{"compound": "Al2GeO6Pb", "space_group": "#148", "method": "r²SCAN+rVV10", "density [g/cm³]": 6.04, "energy above competing phases [meV/atom]": 66, "cohesive energy [eV/atom]": 5.64}
{"compound": "CuTaMoO6", "space_group": "R3", "method": "HSE06", "calculated band gap [eV]": 1.53}
{"compound": "Sm2WSiO8", "space_group": "I-4m2", "system": "temperature: 1200", "method": "PET-OMat corrected by r²SCAN, by classical dynamics at 300 K", "linear thermal expansion at 300 K in dynamics under a potential corrected by DFT [10⁻⁶/K]": 4.3}
{"compound": "CaCuSi", "space_group": "#194", "method": "r2SCAN", "density [g/cm³]": 3.63, "cohesive energy [eV/atom]": 3.97, "states at Fermi level [per eV per atom]": 0.618}
{"compound": "AsSiTa", "space_group": "#129", "method": "r2SCAN", "density [g/cm³]": 9.77, "energy above competing phases [meV/atom]": -48, "cohesive energy [eV/atom]": 5.71, "states at Fermi level [per eV per atom]": 0.24}
{"compound": "MgS3Sr2", "space_group": "#164", "method": "HSE06 with spin-orbit coupling", "excess of the least direct gap over the band gap by HSE06 with spin-orbit coupling [eV]": 0.70, "narrowing of HSE06's band gap by spin-orbit coupling [eV]": 0.01}
{"compound": "Li2N2Zr", "space_group": "#164", "method": "HSE06", "calculated least direct gap [eV]": 3.54}
{"compound": "AuInPb", "space_group": "#216", "method": "r2SCAN", "formation energy [eV per atom]": -0.16}
{"compound": "La2O5Os", "space_group": "#87", "method": "PBE", "net magnetic moment [μB per atom]": 0.00}
{"compound": "LaSe2Zr", "space_group": "#166", "method": "r2SCAN", "net magnetic moment [μB per atom]": 0.00}
{"compound": "CsNb2O6Rb", "space_group": "#12", "method": "r2SCAN", "bulk modulus [GPa]": 65}
{"compound": "Cl4Li2Mn", "space_group": "#65", "method": "r²SCAN+rVV10", "largest atomic moment [μB]": 4.42, "magnetisation [T]": 0.00, "lead of parallel spins over the best other order [meV per magnetic atom]": -3.9}
{"compound": "CsPdSb", "space_group": "#129", "method": "PBE", "net magnetic moment [μB per atom]": 0.00}
{"compound": "Ac4Te5S", "space_group": "Pmc21", "method": "r²SCAN+rVV10", "density [g/cm³]": 7.35, "cohesive energy [eV/atom]": 5.10}
{"compound": "Tc2Si", "space_group": "I4/mmm", "method": "r2SCAN", "bulk modulus [GPa]": 298}
{"compound": "CaGeMg", "space_group": "#62", "method": "PBE", "net magnetic moment [μB per atom]": 0.00}
{"compound": "I3NbTe", "space_group": "#13", "method": "r²SCAN+D4", "volume [Å³ per atom]": 36.6}
{"compound": "LaNi2O6Sb", "space_group": "#176", "method": "r²SCAN+rVV10", "net magnetic moment [μB per atom]": 0.00}
{"compound": "Cs2Mn2Te4Zn", "space_group": "#134", "method": "HSE06", "calculated least direct gap [eV]": 2.73}
{"compound": "zeta-C3Nb4", "method": "r2SCAN", "shear modulus [GPa]": 156, "Young's modulus [GPa]": 392}
{"compound": "Gd6PdZn3", "space_group": "#71", "method": "r2SCAN", "volume [Å³ per atom]": 25.8}
{"compound": "Mn3O6Re", "space_group": "#1", "method": "r²SCAN+U", "calculated least direct gap [eV]": 0.52}
{"compound": "CuF6Sr2", "space_group": "#4", "method": "r2SCAN", "volume [Å³ per atom]": 15.1, "measured": "CuF6Sr2 (Cmce): volume 14.88 Å³/atom (diffraction)"}
{"compound": "FeO6OsPt", "space_group": "#149", "method": "r²SCAN+U", "formation energy [eV per atom]": -1.11}